DFT results

| compound | symmetry | system | measured | theory | remark | result |
|---|---|---|---|---|---|---|
| Sn2S3Te | P1 | Se substituting for Te (site 1 of 2), 1 in 4 | - | r²SCAN+D3(BJ) | - | unit-cell edge length a 3.751 Å; b-axis length 6.494 Å; cell length c 12.99 Å; mean dopant-site bond length (CN = 3) 2.707 Å; relative change in mean atomic volume -1.492 % |
| Ge2Mo | P6_222 | - | - | HSE06 | doubtful: it includes the strain energy of another functional's geometry | E_f -0.13 eV atom⁻¹ |
| MnO2 | Pnnm | neutral Mn vacancy (VMn), 24-atom cell | - | PBEsol | - | average outward displacement of the defect's nearest neighbors 0.126 Å; max. displacement of host atoms 0.178 Å |
| BaAg2GeS4 | I222 | - | BaAg2GeS4 (I-42m): volume = 23.36 Å³/atom (diffraction) | PET-OMat-S (machine-learned potential) | - | average volume per atom 24.7 Å3/atom |
| Al3MnNi2 | - | (110) surface slab, about 8 Å thick, with In for the outermost Al | - | HSE06 | - | calculated band gap 0.00 eV |
| CsRhSe2(11-20) surface | R3m | 3.9 Å film | - | r²SCAN | - | avg. NN distance rNN 2.696 Å; film thickness (nucleus to nucleus) 3.405 Å; min. internuclear distance 2.391 Å |
| GeSb2Te4 | R-3m | - | - | r²SCAN | - | density of states within about 0.2 eV of the Fermi energy 0.317 states/eV per atom |
| Al2Au3Zr | P6_3/mmc | In-on-Au substitution (InAu) (11-fold site), 1 in 18 | - | LDA | - | density of states within about 0.4 eV of the Fermi energy 0.411 states/eV per atom |
| CaPPd | Pmc2_1 | - | - | r²SCAN | - | average volume per atom 19.8 Å3/atom |
| Ca2CuF8 | C2/m | - | - | PBEsol+DMFT | - | calculated band gap 0.00 eV |
| Sr2H3NO6 | P-62m | Ca substituting for Sr, 1 in 4 | - | PBEsol+D3(BJ) | - | calculated widest DOS gap near the Fermi level EF 2.952 eV; calculated electronic gap between occupied and empty levels 2.952 eV |
| Mo2NbV5 | I4/mmm | - | - | HSE06 | - | density of states within about 0.4 eV of the Fermi energy 1.103 states/eV per atom |
| Au2MgYZn2 | P-3m1 | - | - | PBEsol | without LO-TO splitting | highest-frequency Γ mode without LO–TO splitting 248 1/cm |
| Co2GaNi | P4/mmm | - | - | SevenNet-l3i5 (machine-learned potential) | - | average volume per atom 11.6 Å3/atom |
| CCrN2Ti2 | I4mm | - | - | OFR2 | not the ground state | density of states within about 0.4 eV of the Fermi energy 0.270 states/eV per atom; spin polarization near the Fermi level -21.65 %; highest spin magnetic moment among all atomic sites 2.448 μB |
| FK2N2(010) surface | C2/m | 7.6 Å film | - | PBEsol | - | surface energy 0.27 J m-2 |